Task: estimate the DFT-PBEsol result for orthorhombic LaScO3 in Pnma.
Answer: cell length a 5.764 angstrom, cell length b 8.040 angstrom and c-axis lattice parameter 5.639 angstrom
When LaScO3 (Pnma) is measured, a = 5.791, b = 8.095, c = 5.68 Å (diffraction, on the paper's own axes).

Q: What does r²SCAN+U+rVV10 give for Sr2CuO2Br2 in No. 139 (remark: in its own antiferromagnetic order)?
A: The net spin moment is 0.0 μB per atom.

Q: What does r²SCAN+D4 give for chalcopyrite CuGaS2 (remark: without LO-TO splitting)?
A: The highest optical phonon frequency at Γ is 368 cm^-1.
In experiments on CuGaS2 (I-42d), the highest zone-centre phonon is 372 cm⁻¹ (chalcopyrite, Raman spectroscopy).

Q: What does vdW-DF2 give for Ni3B in Pnma?
A: The formation enthalpy is -0.1 eV/atom.
In experiments on it, the formation enthalpy is -88.9 kJ/mol, or -0.23 eV/atom (orthorhombic, 298 K).

Task: estimate the DD-r²SCANH with spin-orbit coupling result for xenotime YPO4 (single point on the r2SCAN geometry).
Answer: theoretical direct band gap 9.90 eV
In experiments on YPO4 (I41/amd), the optical gap is 8.55 eV (powder, 7 K, exciton peak in VUV luminescence excitation spectrum).

Q: What does BEEF-vdW give for fluorite ZrO2?
A: The cell length a is 5.132 angstrom.
When it is measured, a = 5.1 Å (cubic, CaO-stabilized, rounded value).

Task: estimate the DFT-PBE result for rhombohedral Bi2Se3 in R-3m.
Answer: cell length a 4.189 angstrom and c-axis lattice parameter 31.696 angstrom
Experiment gives it a = 4.14, c = 28.6 Å (Sb2Te3 type).

Task: estimate the revPBE result for stephanite (Ag5SbS4) (remark: it relaxed far from the starting structure).
Answer: theoretical bandgap energy 0.8 eV
Experiment gives it a band gap of 1.62 eV (stephanite, powder, diffuse reflectance spectroscopy).

Q: What does r²SCAN+D4 give for B2 CoAl (remark: in its own antiferromagnetic order)?
A: The net spin moment is 0.0 μB per atom.

Task: estimate the revTPSS result for MnBr2 in P-3m1 (remark: it relaxed far from the starting structure).
Answer: spin moment at the Mn site 4.43 Bohr magnetons
When it is measured, the ordered moment is 5 μB (CdI2 type, for Mn).

Q: What does DFT-r2SCAN give for rutile MgF2 in P42/mnm?
A: The mean atomic volume is 11 Å^3/atom.
Experimentally, it has a volume of 10.87 Å³/atom (diffraction).

Task: estimate the an optimally tuned hybrid with spin-orbit coupling result for LaPO4 in P21/c (on the r2SCAN structure).
Answer: theoretical bandgap energy 9.0 eV
Experimentally, LaPO4 (P21/c) has a band gap of 8.7 eV.